Calculated properties

## alpha-aluminum, (001) facet, 10.1 Å film
PBE results
remark: doubtful: the k-mesh, or the interpolation on it, may be too coarse
average DOS within approximately ±0.2 eV of the Fermi level: 0.458 states/eV per atom

## Cr3Te4 [C2/m]
PBE results
average DOS within approximately ±0.2 eV of the Fermi level: 0.335 states/eV per atom
spin polarization near the Fermi level: 89.06 %
largest single-site spin moment (m_max): 3.376 Bohr magnetons
measured: ordered moment = 2.68 μB (monoclinic, single crystal, for Cr, 3 K, field-dependent magnetization M(H))

## AlP, (110) film, about 10 Å thick, with Sb for the outermost P
PBE results
average DOS within approximately ±0.2 eV of the Fermi level: 0.091 states/eV per atom

## VSn2S3Se3 [Cm]
PBE+D3(BJ) results
average DOS within approximately ±0.2 eV of the Fermi level: 0.475 states/eV per atom
spin polarization near the Fermi level: 64.33 %
largest single-site spin moment (m_max): 1.118 Bohr magnetons